Calculated properties

Rb2LiGdCl6 (space group Fm-3m, No. 225) was studied in r2SCAN+rVV10 (remark: the magnetic order is undecided), where its highest magnetic moment on any atom equals 6.94 μB, its net magnetization equals 0.30 T and its energetic preference for ferromagnetism over the lowest-lying alternative ordering equals 0.0 meV per magnetic atom. Within r2SCAN+D4, (SeS7)2(I2) (space group P-1, No. 2) is found to have a volume per atom of 30.1 Å^3/atom. Ti7AlH2 (space group P4/mmm, No. 123) was studied in r2SCAN meta-GGA, where its highest magnetic moment on any atom equals 0.43 μB, its net magnetization equals 0.09 T, its magnitude of the spin polarization at the Fermi level equals 5 % and its energetic preference for ferromagnetism over the lowest-lying alternative ordering equals 8 meV per magnetic atom. Within PBE+U, Mn7V2O10 (space group P-1, No. 2) is found to have a formation energy of -2.08 eV per atom. LaOBr (space group P4/nmm) was studied in vdW-DF3-opt2, where its volume per atom equals 21.1 Å^3/atom. As measured, LaOBr (P4/nmm) has a volume of 21.07 Å³/atom (diffraction). Na2AgP (space group P6_3/mmc, No. 194) was studied in HSE06 hybrid DFT, where its volume per atom equals 20.4 Å^3/atom. Within DFT (PBE), Ta4B3C2 (space group Cmcm, No. 63) is found to have a volume per atom of 10.6 Å^3/atom. Mn4Fe3S8 (space group I-4m2, No. 119) was studied in r2SCAN+rVV10, where its highest magnetic moment on any atom equals 3.96 μB, its net magnetization equals 0.23 T and its energetic preference for ferromagnetism over the lowest-lying alternative ordering equals -369.3 meV per magnetic atom. Ag2MgTiS4 (space group C2/m, No. 12) was studied in r2SCAN meta-GGA, where its volume per atom equals 20.9 Å^3/atom. Within r2SCANh, BaBe2N2 (space group I4/mcm) is found to have a volume per atom of 13.4 Å^3/atom. CrV2O4 (space group I4_1/amd, No. 141) was studied in r2SCAN+U, where its formation energy equals -2.27 eV per atom. LiH2(BH4) (space group I4_1md, No. 109) was studied in HSE06 hybrid DFT, where its calculated bandgap equals 8.03 eV. Within r2SCAN+U, RbCo2O3 (space group Cc, No. 9) is found to have a formation energy of -1.33 eV per atom. TaVRu2 (space group Fm-3m, No. 225) was studied in r2SCAN meta-GGA, where its volume per atom equals 14.8 Å^3/atom. Be2ScF7 (space group Pa-3, No. 205) (temperature: 300) was studied in self-consistent phonons (a learned potential corrected by r2SCAN, on DFT's structure as the potential relaxed it when warm), where its static frequency of the softest supercell mode at 300 K from SCPH with an r2SCAN-corrected MLIP equals -8 cm⁻¹, its lowest static phonon frequency among unit-cell-doubling modes at 300 K from SCPH using an r²SCAN-corrected interatomic potential equals -8 cm⁻¹, its lowest static optical phonon frequency at Γ (SCPH, r²SCAN-corrected potential, 300 K) equals 50 cm⁻¹, its SCPH anharmonicity parameter σ at T = 300 K with quantum nuclear motion, using an interatomic potential corrected to the r2SCAN level equals 0.30, its volume at 300 K from SCPH with an r2SCAN-corrected machine-learned potential equals 14.71 Å^3/atom and its SCPH phonon free energy at 300 K using a machine-learned potential corrected to r2SCAN equals 39.7 meV atom⁻¹. Within r2SCAN meta-GGA, NaVN2 (space group Cmce, No. 64) is found to have a volumetric mass density of 2.91 g/cm^3 and a cohesion energy of 4.65 eV per atom. Sillén-type BaBiO2Br (space group Cmcm, No. 63) was studied in r2SCAN meta-GGA, where its total magnetic moment per atom equals 0.00 Bohr magnetons per atom. Within r2SCAN, of the electrons alone, at long wavelengths, Cs2LiInF6 (space group Fm-3m, No. 225) is found to have a refractive index of 1.536 and a birefringence Δn of 0.000. RbWMo2S3 (space group Pm, No. 6) was studied in r2SCAN+rVV10, where its compression modulus equals 42 GPa. CeOs2Ir2B4 (space group P-4, No. 81) was studied in DFT (PBE), where its highest magnetic moment on any atom equals 0.45 μB, its net magnetization equals 0.03 T, its magnitude of the spin polarization at the Fermi level equals 26 % and its energetic preference for ferromagnetism over the lowest-lying alternative ordering equals 1 meV per magnetic atom. Ti2NiCu (space group P2_1/m, No. 11) was studied in DFT (PBE), where its shear modulus equals 29 GPa and its modulus of elasticity in tension equals 81 GPa. As measured, Ti2NiCu (amorphous) has a Young's modulus of 93 GPa. Within r2SCAN meta-GGA, CsAgSb (space group Cmcm, No. 63) is found to have a volume per atom of 41.7 Å^3/atom. Hf5Re2 (space group P63/mmc) was studied in r2SCAN meta-GGA, where its volumetric mass density equals 14.89 g/cm^3, its energy relative to competing phases equals 156 meV atom⁻¹, its cohesion energy equals 6.78 eV per atom and its density of states at the Fermi level equals 0.86 per eV per atom. Within HSE06 hybrid DFT, NbO2I (space group Ama2) is found to have a calculated smallest valence-to-conduction band separation at the same k-point of 1.94 eV. Within r2SCAN meta-GGA, ordered ZrBr0.5Cl1.5 (space group Pnma, No. 62) is found to have an electronic part of the relative permittivity at the r²SCAN level of 8.78. Li4LaGe2 (space group R-3m, No. 166) was studied in r2SCAN meta-GGA, where its total magnetic moment per atom equals 0.00 Bohr magnetons per atom. corundum-type Cr2O3 was studied in G₀W₀@r2SCAN, where its G0W0/r2SCAN lowest spin-allowed direct bandgap equals 3.50 eV, its splitting between majority- and minority-spin conduction band minima in r²SCAN-based G0W0 equals 0.00 eV, its fundamental gap from single-shot GW on top of r²SCAN equals 3.45 eV and its spin splitting ΔE_VBM (G₀W₀/r²SCAN) equals 0.00 eV. Experimentally, it has a band gap of 3.5 eV (eskolaite). Sr12(O2)13 (space group P-1, No. 2) was studied in r2SCAN meta-GGA, where its formation energy equals -1.96 eV per atom. SrMo2O7 (space group Pccm, No. 49) was studied in r2SCAN meta-GGA, where its volume per atom equals 19.1 Å^3/atom. CdCrF4 (space group I4/mcm, No. 140) (start: HSE06) was studied in G₀W₀@HSE06, where its G0W0 quasiparticle band gap with an HSE06 starting point equals 4.46 eV, its G0W0/HSE06 lowest spin-allowed direct bandgap equals 4.57 eV, its spin splitting of the conduction band edge (HSE06+G0W0) equals 0.09 eV and its valence band edge spin splitting (HSE06+G0W0) equals 4.32 eV. Within r2SCAN+rVV10, Fe2RhCl6 (space group Pnnm, No. 58) is found to have a total magnetic moment per atom of 0.00 Bohr magnetons per atom. Cs2Sc5SbS10 (space group Pm, No. 6) was studied in r2SCAN+rVV10, where its volume per atom equals 24.2 Å^3/atom.